DFT results

Calculations on Fe3PtNi4 in Pmmm, orthorhombic (uniaxially strained by +0.5% along [100]) with DFT (PBEsol) yield a longest Ni bond length in the first coordination shell of 2.577 Å and an average transverse strain of -0.142 %. Calculations on KLiSe in P4/nmm, tetragonal with MS2 yield a theoretical bandgap of 3.24 eV. With BEEF-vdW, we obtain for BaMg2LaCu in P4/mmm, tetragonal a theoretical bandgap of 0.00 eV. With GFN1-xTB (tight binding), we obtain for In7P5As2 in I-4m2 a mean atomic volume of 27.0 Å³/atom. With DFT (r2SCAN), we obtain for ZrCo6P4 in P-6m2, hexagonal a mean atomic volume of 11.3 Å³/atom. With RPA@r2SCAN, we obtain for WIrNi2 in I4/mmm, tetragonal a ΔEf of -0.07 eV per atom. Calculations on Mn2FePd6 in Fmmm, orthorhombic with MACE-MPA-0 (machine-learned potential) (remark: not the ground state) yield a bulk modulus of 152 GPa. Calculations on AsSeCl in P21/m, monoclinic with DFT-LDA yield an effective mass of electrons of 0.26 m0. Calculations on Co2MnAl4 in I4mm, tetragonal with DFT (r2SCAN) (remark: not the ground state; doubtful) yield a mean atomic volume of 12.6 Å³/atom. Calculations on TiNbW2Ru4Co8 in I4mm, tetragonal with SevenNet-l3i5 (machine-learned potential) yield a VRH shear modulus G of 55.45 GPa, an E_Hill of 154.1 GPa, an elastic tensor component C11 of 303.2 GPa, an elastic tensor component C12 of 151.2 GPa, an elastic tensor component C13 of 237.3 GPa and an elastic tensor component C33 of 285.7 GPa. Calculations on Cs4KCuO2S in P4/mmm with hybrid DFT (HSE06) yield a mean atomic volume of 34.0 Å³/atom. Calculations on RuIr3O8 in Immm, orthorhombic ((100)-plane biaxial strain: -2%) with PET-MAD-S 1.6 (machine-learned potential) yield a mean atomic volume of 10.3 Å³/atom. With PET-OMat-S (machine-learned potential), we obtain for lanthanum oxyorthosilicate in C2/c, monoclinic ((001)-plane biaxial strain: -3%) a mean atomic volume of 16.1 Å³/atom. Calculations on Ca2PbI6 in P-31m with vdW-DF3-opt2 yield a mean atomic volume of 40.6 Å³/atom. In experiments on CO2 (Pa-3) at ambient pressure, the volume is 14.82 Å³/atom (150 K, diffraction). With r2SCAN+rVV10, we obtain for carbon dioxide in Fm-3m, cubic (external pressure of 4 GPa) a mean atomic volume of 7.2 Å³/atom. With SevenNet-0 (machine-learned potential), we obtain for La2YIn3S6 in C2/m a mean atomic volume of 27.6 Å³/atom. With evGW0@r2SCAN, we obtain for Ga4Al3NP6 in R3m, rhombohedral a theoretical bandgap of 1.43 eV. With rev-vdW-DF2, we obtain for ordered CrSeCl0.5I0.5 in Pmm2, orthorhombic ((001)-plane biaxial strain: +1%) a net magnetic moment μ of 1.00 Bohr magnetons per atom. Calculations on GeSi10C5 in P3m1 (at 16 GPa) with vdW-DF3-opt2 yield an electronic density of states near the Fermi level (within about 0.4 eV) of 0.256 states/eV per atom. In experiments on C26H34N4 (P-1), the volume is 8.30 Å³/atom (173 K, diffraction). With r2SCAN+D3(BJ), we obtain for C26H34N4 in P-1, triclinic (remark: doubtful: the cell isn't fully relaxed) a mean atomic volume of 7.9 Å³/atom. With DFT (r2SCAN), we obtain for Ca2ScFe3O8 in Cm, monoclinic a mean atomic volume of 11.0 Å³/atom. With DFT (r2SCAN), we obtain for Cd6LaSc in P4/mmm, tetragonal ((001)-plane biaxial strain: -0.8%) a relative change in the (001) interplanar spacing of 1.181 %. As measured, W (Im-3m) has a volume of 15.85 Å³/atom (diffraction). Calculations on bcc tungsten with GFN1-xTB (tight binding) yield a mean atomic volume of 17.1 Å³/atom. With DFT (PBEsol), we obtain for CoAu2In2 in P3m1, trigonal (remark: without LO-TO splitting) a maximum zone-center phonon frequency (no LO-TO splitting) of 195 1/cm. With DFT (r2SCAN), we obtain for PtCu3Al6 in P3m1, trigonal a mean atomic volume of 15.0 Å³/atom. Calculations on NbNi2 in Fd-3m, cubic with DFT-LDA yield an electronic density of states near the Fermi level (within about 0.2 eV) of 1.697 states/eV per atom. Calculations on Cu4Si in I4/m, tetragonal (+1% uniaxial deformation along [110], cell otherwise fixed) with hybrid DFT (HSE06) yield an electronic density of states near the Fermi level (within about 0.2 eV) of 0.179 states/eV per atom. With PET-OMat-S (machine-learned potential), we obtain for FeCo15Ni4 in P4/mmm, tetragonal (external pressure of 2.5 GPa) a mean atomic volume of 10.7 Å³/atom. Measurements on unstrained MnTe2 (Pa-3) find a volume of 27.89 Å³/atom (diffraction). Calculations on manganese ditelluride in Cmce, orthorhombic ((001)-plane biaxial strain: -1.6%) with DFT-LDA yield a mean atomic volume of 22.8 Å³/atom. With DFT (r2SCAN), we obtain for Ta4Co7Ag in R-3m, rhombohedral (uniaxially strained by -3% along [1-100]) a mean atomic volume of 13.3 Å³/atom. With TPSS, we obtain for ordered Mo0.125W0.875 in P4/mmm, tetragonal a mean atomic volume of 15.7 Å³/atom. With SCAN0, we obtain for Cs2CoSeSF in Cm, monoclinic a theoretical lowest direct band-gap energy E_dir of 2.977 eV.